Calculated properties

Calculations on Ni5PtAl2 in I4/mmm with PBEsol yield a density of states within about 0.2 eV of the Fermi level of 0.866 states/eV per atom, a spin polarisation near the Fermi level of -34.28 % and a largest spin moment on one atom of 0.307 μB.
With PBEsol+DMFT, we obtain for CrVF6 in #148 a largest lasting moment of a d shell in the paramagnet of 2.942 μB and a largest instantaneous moment of a d shell of 3.017 μB.
Calculations on V2WMn2 in #166 with PBEsol (remark: without LO-TO splitting) yield a top optical phonon of 309 cm⁻¹.
Calculations on LaFePdSb2 in #129 with SevenNet-0 (machine-learned potential) yield an elastic constant C44 of 24.17 GPa, a Poisson's ratio (Hill average) of 0.360, a longitudinal speed of sound in a polycrystal of 3.499 km/s, a transverse speed of sound in a polycrystal of 1.637 km/s and an elastic Debye temperature of 195.8 K.
Calculations on CaPd5AlGa in #107 with SCAN yield a density of states within about 0.2 eV of the Fermi level of 0.346 states/eV per atom.
Calculations on NpNi2Si2 in #139 (+2.25% biaxial strain in the (110) plane, other dimensions held) with PBEsol (remark: doubtful) yield an energy relative to the unstrained cell of 15.83 meV/atom and a mean in-plane stress, positive in tension of 7.315 GPa.
With r²SCAN+D3(BJ), we obtain for CClF3 in Cmc21 (remark: doubtful: two programs disagree under rev-vdW-DF2) a volume of 15.2 Å³ per atom.
With LAK, we obtain for ScBi2FeO6 in #148 (remark: doubtful: it includes the strain energy of another functional's geometry) an energy of formation of -2.05 eV per atom.
Calculations on Sr2NiF6 in #64 with PBEsol+DMFT yield a largest lasting moment of a d shell in the paramagnet of 1.932 μB and a largest instantaneous moment of a d shell of 1.949 μB.
Calculations on CoCu3Al6 in P3m1 with AM05 yield a volume of 14.1 Å³ per atom.
With LDA, we obtain for Be5Fe in #216 (+1.5% uniaxial strain along [001]) a net moment of 0.20 μB per atom.
Calculations on MnCo2Sn in Fm-3m (+1% biaxial strain in the (111) plane) with r2SCAN yield a volume of 13.4 Å³ per atom. When unstrained MnCo2Sn (Fm-3m) is measured, the volume is 13.57 Å³/atom (diffraction).